DFT results

Q: What does SevenNet-0 (machine-learned potential) give for Au2Sc3CsTe6 (C2/m) (ε_[010] = -0.75%, uniaxial)?
A: The volume is 31.3 Å³ per atom.

Q: What does PET-OMat-S (machine-learned potential) give for InMn3N (Pm-3m)?
A: The volume is 12.3 Å³ per atom.

Task: estimate the MACE-MPA-0 (machine-learned potential) result for In2CdGeO6 (P-6m2) (at 2.5 gigapascals).
Answer: volume 13.4 Å³ per atom

Q: What does PET-OMAD-S+D3(BJ) (machine-learned potential) give for In2ScYN4 (R-3m)?
A: The volume is 12.3 Å³ per atom.

Q: What does DFT (r2SCAN) give for Ta2NbO6 (P-3m1)?
A: The volume is 10.2 Å³ per atom.

Task: estimate the DFT-PBEsol result for SiGe5N8 (Pm) (-2% biaxial strain in the (010) plane).
Answer: volume 11.7 Å³ per atom

In the lab, Ni (Fm-3m) shows a volume of 10.94 Å³/atom (diffraction).
Task: estimate the DFT (r2SCAN) result for Ni (Fm-3m) (FM spin arrangement).
Answer: volume 10.5 Å³ per atom

Task: estimate the DFT (r2SCAN) result for ScGaAl2P4 (P4/mmm).
Answer: volume 17.0 Å³ per atom

When Ge (Fd-3m) is measured, the volume is 22.63 Å³/atom (298 K, diffraction).
Q: What does GFN1-xTB (tight binding) give for lonsdaleite Ge?
A: The volume is 24.4 Å³ per atom.

Task: estimate the PBE+D3(BJ) result for cubic BiLi3.
Answer: volume 17.9 Å³ per atom

Q: What does PET-OMat-S (machine-learned potential) give for GeSnO4 (Cmmm)?
A: The volume is 11.2 Å³ per atom.

Task: estimate the PET-OMat-S (machine-learned potential) result for Li2GeTeO6 (R3) ((11-20) biaxial strain, ε = -1.5%).
Answer: volume 9.6 Å³ per atom

Q: What does DFT (LDA) give for AlGaNP (R3m)?
A: The volume is 15.1 Å³ per atom.

Task: estimate the DFT (r2SCAN) result for Hf3Nb3Al2C4 (P3m1).
Answer: volume 14.3 Å³ per atom

Task: estimate the MACE-MPA-0 (machine-learned potential) result for Zn2PbSeTe2 (Imm2).
Answer: volume 33.0 Å³ per atom

Q: What does PET-OMAD-S (machine-learned potential) give for Sn3GeSi2N8 (Imm2)?
A: The volume is 11.0 Å³ per atom.